Calculated properties

compound, symmetry, case, method, result, experiment
CaLaCu2As2, "P-3m1, no. 164", -, PET-OMat-S (machine-learned potential), lowest optical phonon at the zone centre (negative if imaginary) 84.42 cm⁻¹, -
Mg2Sc2Zn, I4/mmm, -, HSE06, calculated band gap 0.00 eV, -
Si7Ge9, "P3m1, no. 156", -, GFN1-xTB (tight binding), volume 23.3 Å³/atom, -
TaNO, C2/m, -1.5% uniaxial strain along [001], PET-MAD-S 1.6+D3(BJ) (machine-learned potential), volume 13.3 Å³/atom, unstrained TaNO (C2/m): volume = 13.51 Å³/atom (diffraction)